Cs3TbF6 (Fm-3m): theory against experiment

### Volume
| source | value | notes |
|---|---|---|
| PET-OMat-S (machine-learned potential) | 25.74 Å³/atom | calculated |
| r²SCAN+rVV10 | 24.07 Å³/atom | calculated |
| PBEsol | 24.34 Å³/atom | calculated |
| r2SCAN | 24.7 Å³/atom | calculated |
| lab | 23.53 Å³/atom | diffraction |

### Lattice constant a
| source | value | notes |
|---|---|---|
| PBEsol | 9.912 Å | calculated |
| lab | 9.8 Å | diffraction |